{"compound": "CaScCu2Ga2", "space_group": "P-3m1", "method": "MACE-MPA-0 (machine-learned potential)", "remark": "without LO-TO splitting", "highest phonon wavenumber at q = 0 (without LO–TO splitting) [cm-1]": 205}
{"compound": "CuAgSn", "space_group": "R-3m", "method": "DFT-PBEsol", "bulk elastic modulus [GPa]": 90}
{"compound": "MgY2InO", "space_group": "P4/mmm", "method": "DFT-HSE06", "average volume per atom [A^3/atom]": 22.0}
{"compound": "SrGeTeO6", "space_group": "P312", "method": "evGW0@r2SCAN", "calculated band gap [eV]": 6.34}
{"compound": "Sr2LaAgF8", "space_group": "I4/mmm", "method": "DFT-HSE06", "calculated band gap [eV]": 5.54}
{"compound": "Mo2CoB2", "space_group": "Immm", "system": "-0.5% biaxial strain in the (001) plane", "method": "HISS", "calculated band gap [eV]": 0.00}
{"compound": "Pd3Zn", "space_group": "Pm-3m", "method": "DFT-PBEsol", "lowest Γ-point phonon frequency excluding acoustic modes (imaginary reported as negative) [cm-1]": 140.1}
{"compound": "SiGe7", "space_group": "Pmm2", "method": "rSCAN", "calculated smallest valence-to-conduction band gap at the same k-point [eV]": 0.750}
{"compound": "MgSn", "space_group": "Pm-3m", "method": "DFT-HSE06", "DOS within ~0.2 eV of EF [states/eV per atom]": 0.399}
{"compound": "LiMgInO3", "space_group": "Imm2", "method": "HSE06+BSE", "refractive index at 589 nm including excitonic effects": 2.045}
{"compound": "AuInS2", "space_group": "P42/m", "method": "r2SCAN+rVV10", "calculated band gap [eV]": 3.09}
{"compound": "AuCdAlTe3", "space_group": "Cm", "method": "HISS", "calculated band gap [eV]": 1.11}
{"compound": "TlHHfF6", "space_group": "P1", "method": "DFT-HSE06", "average volume per atom [A^3/atom]": 19.8}
{"compound": "spinel ZnGa2O4", "space_group": "Fd-3m", "system": "-1.5% uniaxial strain along [110]", "method": "SevenNet-0+D3(BJ) (machine-learned potential)", "average volume per atom [A^3/atom]": 10.5}
{"compound": "TiC (titanium carbide)", "space_group": "P6/mmm", "method": "GFN1-xTB (tight binding)", "average volume per atom [A^3/atom]": 10.3, "lab value": "TiC (Fm-3m): volume 10.13 Å³/atom (diffraction)"}
{"compound": "Hg4MgZnSe4Te2", "space_group": "C222", "method": "PET-MAD-S 1.6 (machine-learned potential)", "bulk elastic modulus [GPa]": 46}